Simulation summary

cubic gadolinium tungstate (Gd₂W₃O₁₂) (Ia3̄d) / HSE / atomic volume 20.2 Å3/atom
Sc3RuC4 (Immm), no spin / r²SCAN / atomic volume 11.5 Å3/atom; vs measured: Sc3RuC4 (Immm): volume 11.51 Å³/atom (293 K, diffraction)
orthorhombic KZnH₃ (Pnma) / HSE / computed E_g^dir 4.71 eV
YScTe2Se2 (P21/c) / r²SCAN / density ρ 5.40 g/cc / atomization energy per atom 4.48 eV atom⁻¹
monoclinic mercurous tungstate (Hg₂WO₄) (C2/c), temperature: 600, bands: hse06, carriers: holes, doping: 19 / r²SCAN's bands fitted to HSE06's (with spin-orbit coupling) / HSE06+SOC band gap of the bands used 2.76 eV
orthorhombic V₃MoN₄ (Fmm2) / r²SCAN / intraband plasma energy at the r2SCAN level 3.44 eV / line resistivity at 8 nm linewidth and 300 K (square cross-section, r2SCAN) 14.3 uOhm cm / Ziman resistivity ρ_e-ph at T = 77 K 0.29 uOhm cm / r2SCAN Drude scattering time τ at 300 K 37.2 fs / temperature coefficient of the phonon-limited resistivity at 300 K in r2SCAN 0.518 % per K / resistivity anisotropy ρ_max/ρ_min (r2SCAN) 1.47
rhombohedral strontium arsenate (Sr₃(AsO₄)₂) (R3̄m) / HSE / computed E_g 6.15 eV
orthorhombic strontium hafnate (Pnma) / DD-r²SCANH with spin-orbit coupling / excess of the smallest direct bandgap over the fundamental bandgap at the DD-r2SCANH level 0.00 eV
hexagonal ordered Ga₀.₅Al₀.₅Ge₀.₅Si₀.₅As (P6₃mc) / r²SCAN+rVV10 / computed E_g^dir 1.34 eV
triclinic LiZn₃AlO₈H₈Br₄Cl₂ (P1) / r²SCAN+rVV10 / computed E_g 1.78 eV
monoclinic PtGa₂O₅ (C2/m), temperature: 300 / HSE / maximum directional lattice thermal conductivity κ_lat at T = 300 K (BTE with HSE06 force constants) 33.70 W m⁻¹ K⁻¹ / κ_L,avg (300 K, isotopically pure, BTE, HSE06) 18.63 W m⁻¹ K⁻¹ / relative contribution of four-phonon processes to the scattering of heat-carrying modes at 300 K, from the Boltzmann transport equation with HSE06 4.0 % / MFP below which phonons contribute 50% of κ_lat at 300 K (HSE06, BTE) 66.3 nm / lattice thermal conductivity κ_a at 300 K (Boltzmann transport, HSE06 hybrid functional) 6.52 W m⁻¹ K⁻¹ / lattice thermal conductivity κ_b at 300 K from HSE06 BTE calculations 33.70 W m⁻¹ K⁻¹
RbBiInCl6 (F-43m) / r²SCAN / density ρ 3.34 g/cc / energy relative to competing phases 123 meV per atom / atomization energy per atom 2.83 eV atom⁻¹ / DOS at the Fermi level 0.23 per eV per atom
monoclinic ordered ZnHf₀.₅Ti₀.₅N₂ (Pm) / DD-RSH-CAM with spin-orbit coupling / offset of the lowest direct gap above the band gap calculated with DD-RSH-CAM 0.09 eV
trigonal YSi₃O (P3̄m1) / r²SCAN / atomic volume 18.4 Å3/atom
L10 NiPd / r²SCAN / atomic volume 12.9 Å3/atom
cubic BaCu₃Sn₄O₁₂ (Im3̄) / r²SCAN+U / bulk modulus B_0 194 GPa
RbNbO3 (Cmcm) / r²SCANh / computed E_g 5.13 eV
triclinic Ga₂SiO₅ (P1̄), (001) facet / r²SCAN / γ_surf 0.95 J m⁻²
tetragonal Ba₂OTe (P4/nmm) / r²SCAN+rVV10 / atomic volume 31.7 Å3/atom; vs measured: volume 31.49 Å³/atom (200 K, diffraction)
ScTeSe (P-1), temperature: 600, bands: hse06, carriers: electrons, doping: 19 / phonons at Γ and the response to a field (r²SCAN) / zero-frequency dielectric constant ε(0) given to AMSET 37.1 / effective polar phonon energy 28 meV
tetragonal Bi₂ZrO₄Cl₂ (I4/mmm) / r²SCAN / atomic volume 16.5 Å3/atom
monoclinic TlLa₂VMo₂O₁₂ (C2/c), temperature: 300 / r²SCAN / lattice thermal conductivity along the most conductive direction at 300 K (r2SCAN) 1.29 W m⁻¹ K⁻¹ / κ_L (avg., isotopically pure, 300 K, r2SCAN-BTE) 1.15 W m⁻¹ K⁻¹ / four-phonon (4ph) share of scattering among the phonons responsible for heat transport at 300 K from the Peierls–Boltzmann equation in r2SCAN 13.3 % / Λ_50 at 300 K (phonon BTE, r2SCAN) 4.5 nm / phononic thermal conductivity κ_ph parallel to the crystallographic a axis at 300 K from the BTE at the r2SCAN level 1.26 W m⁻¹ K⁻¹ / component of the lattice thermal conductivity tensor along b at 300 K (DFT-r2SCAN, BTE) 1.03 W m⁻¹ K⁻¹
monoclinic Cs₂Cd₅SnSe₈ (C2/c) / r²SCAN+rVV10 / net magnetic moment μ 0.00 μB/atom
tetragonal ordered LiCu₂Ge₀.₅Si₀.₅ (P4/mmm) / r²SCAN / formation energy from the elements -0.19 eV atom⁻¹